DFT (PBE) predicts that HfNbC2 [P4/mmm] has a Debye temperature from elastic constants of 628.9 K.
GFN1-xTB (tight binding) gives B3 N2 P1 [No. 119] a Debye temperature from elastic constants of 1395 K.
PET-OMAD-S+D3(BJ) (machine-learned potential) gives Li8SeO3 [Pm-3m] a Debye temperature from elastic constants of 636.4 K.
rev-vdW-DF2 predicts that alpha-MoB2 [P6/mmm] (on the lattice of NbB2) has a Debye temperature from elastic constants of 676.0 K. As measured, unstrained MoB2 (phase not stated) has a Debye temperature of 534 K (calorimetric, low temperature, acoustic modes only convention, low-temperature heat capacity).
DFT (PBEsol) gives scandium monoselenide [No. 194] a Debye temperature from elastic constants of 395.9 K.
DFT (PBEsol) gives TaNbN [P3m1] a Debye temperature from elastic constants of 464.4 K.
r2SCAN meta-GGA gives TaVC2 (tantalum vanadium carbide) [No. 187] a Debye temperature from elastic constants of 515.5 K.
DFT (PBEsol) gives chalcopyrite lithium gallium telluride (under 0.5 GPa) a Debye temperature from elastic constants of 174.6 K.
DFT (PBEsol) gives hexagonal niobium diboride a Debye temperature from elastic constants of 885.2 K. Measurements on NbB2 (P6/mmm) find a Debye temperature of 846 K (polycrystal, calorimetric, low-temperature specific heat).
DFT (PBEsol) predicts that γ-molybdenum monocarbide (under 5 GPa) has a Debye temperature from elastic constants of 833.0 K. In experiments on MoC (phase not stated) at ambient pressure, the Debye temperature is 620 K.
DFT (PBEsol) predicts that C1 Hf1 N1 Nb1 [No. 123] has a Debye temperature from elastic constants of 614.7 K.
DFT (PBEsol) predicts that Cd2BeSeTe2 [I-4m2] has a Debye temperature from elastic constants of 207.4 K.